Simulation summary

Within GGA-PBEsol, Y3PdAg2 (No. 123) is found to have a volume of 22.2 Å³/atom.

CdSn3O4 (No. 99) was studied in rev-vdW-DF2, where its volume equals 17.7 Å³/atom.

AlGaN2 (No. 156) (uniaxially strained by +1.2% along [11-20]) was studied in MACE-MPA-0+D3(BJ) (machine-learned potential), where its volume equals 11.0 Å³/atom.

Within MACE-MPA-0 (machine-learned potential), alpha-cristobalite SiO2 (P41212) is found to have a volume of 15.5 Å³/atom. In experiments on it, the volume is 14.27 Å³/atom (diffraction).

Within PET-MAD-S 1.6 (machine-learned potential), Hg4SSe2Te (No. 121) is found to have a volume of 30.2 Å³/atom.

La2BiAs (P4/mmm) (at 1.5 GPa) was studied in AM05, where its volume equals 31.3 Å³/atom.

Rb2SiH6 (No. 225) (under biaxial strain of -3% in the (111) plane) was studied in HSE, where its volume equals 14.4 Å³/atom.

Within rVV10, C3Cl6 (P-1) is found to have a volume of 21.3 Å³/atom.

Within GGA-PBEsol, CsScO2 (R-3m) is found to have a volume of 15.7 Å³/atom.

Within WC, Li3N (Pm-3m) is found to have a volume of 14.8 Å³/atom. Experiment gives Li3N (P6/mmm) a volume of 11.36 Å³/atom (diffraction).

Within HSE, Sn2BeCd3Se6 (No. 156) is found to have a volume of 29.4 Å³/atom.

Sn2C3Si3 (No. 38) was studied in SCAN+rVV10, where its volume equals 15.1 Å³/atom.